Calculated properties

cesium dysprosium zinc telluride (CsDyZnTe3) (Cmcm, #63) | PBE+D3 | volume per atom: 34.9 A^3/atom; vs lab value: volume 35.46 Å³/atom (153 K, diffraction)
calcite CCaO3 | revPBE | formation energy: -2.15 eV per atom; vs lab value: formation enthalpy -1206.9 kJ/mol (limestone (calcite), 298.15 K)
CsCl-type AuCs, with r2SCAN cell and atomic positions | QSGW with the vertex | computed electronic band gap: 2.84 eV; vs lab value: band gap 2.5 eV
distorted rutile MoO2 | PBE+D3 | volume per atom: 11.0 A^3/atom; vs lab value: volume 10.83 Å³/atom (diffraction)
CoF2 (P42/mnm) | HSEsol (remark: in its own antiferromagnetic order) | net spin moment: 0.00 μB/atom
rutile-type F2Ni | B3LYP | elastic tensor component C33: 214 GPa | elastic tensor component C44: 44.5 GPa | elastic tensor component C66: 93.1 GPa; vs lab value: C33 220.8 GPa (300 K, ultrasonic pulse superposition), C44 46.5 GPa (300 K, ultrasonic pulse superposition), C66 99.4 GPa (300 K, ultrasonic pulse superposition)
Mn2O4Si (Pnma, #62) | B3LYP (remark: in its own antiferromagnetic order) | net spin moment: 0.00 μB/atom
copper phosphide (CuP2) (P2_1/c, #14), with r2SCAN cell and atomic positions | HSE | computed electronic band gap: 1.52 eV; vs lab value: band gap 1.55 eV (optical absorption edge at room temperature)
Gd3Ga5O12 (Ia-3d) | r²SCAN | volume per atom: 11.8 A^3/atom; vs lab value: volume 11.87 Å³/atom (diffraction)
GeP4Rb4S12 (C2/c, #15) | optB86b-vdW | volume per atom: 26.7 A^3/atom; vs lab value: volume 27.35 Å³/atom (293 K, diffraction)
Br6TeTl2 (P4/mnc, #128), structure from r2SCAN with the rVV10 vdW correction | LC-ωPBE | computed electronic band gap: 6.72 eV; vs lab value: optical gap 2.06 eV (optical)
rock-salt SSr | vdW-DF-cx (remark: without LO-TO splitting) | top zone-centre optical mode: 189 1/cm; vs lab value: zone-centre TO phonon 194 cm⁻¹ (NaCl type)
α-MnMoO4 (C2/m, #12) | GGA-PBE | lattice constant a: 10.562 Å | cell length b: 9.590 Å | c lattice constant: 7.173 Å | angle between the a and c axes: 106.29 deg; vs lab value: a = 10.469, b = 9.516, c = 7.143 Å (single crystal, single-crystal X-ray diffraction, on the paper's own axes)
intermetallic PdIn (Pm-3m, #221) | revPBE | formation energy: -0.47 eV per atom; vs lab value: formation enthalpy -122.8 kJ/mol (powder, 320 K, liquid-tin solution calorimetry)
CsSCN (Pnma) | HSEsol | volume per atom: 25.8 A^3/atom; vs lab value: volume 26.31 Å³/atom (diffraction)
CuNb3O8 (P21/c) | MS2 | lattice constant a: 7.519 Å | cell length b: 5.041 Å | c lattice constant: 15.292 Å | angle between the a and c axes: 107.38 deg; vs lab value: a = 7.536 Å (powder X-ray diffraction, on the paper's own axes)
B3NaO5 (P2_1/c, #14) | vdW-DF3-opt2 | formation energy: -2.51 eV per atom; vs lab value: formation enthalpy -2299.1 kJ/mol (monoclinic, 298 K)
orthorhombic GePt, with r2SCAN cell and atomic positions | RPA | binding energy per atom relative to free atoms: 5.17 eV per atom
rock-salt CNb (Fm-3m, #225) | r2SCAN+rVV10 | net spin moment: 0.00 μB/atom
CuAl2-type BMn2 | GGA-PBE | volume per atom: 8.9 A^3/atom; vs lab value: volume 9.29 Å³/atom (diffraction)
NiPS3 (C2/m, #12) | PBE+U (remark: in its own antiferromagnetic order) | net spin moment: 0.00 μB/atom
platinum selenide (Pt5Se4) (P2_1/c, #14) | r2SCAN+D4 | volume per atom: 18.6 A^3/atom; vs lab value: volume 18.35 Å³/atom (diffraction)
β-F3Y | rVV10 | volume per atom: 12.2 A^3/atom; vs lab value: volume 11.96 Å³/atom (diffraction)
InVO4 (Cmcm) | vdW-DF-cx | incompressibility: 80 GPa; vs lab value: bulk modulus 69 GPa (CrVO4-type)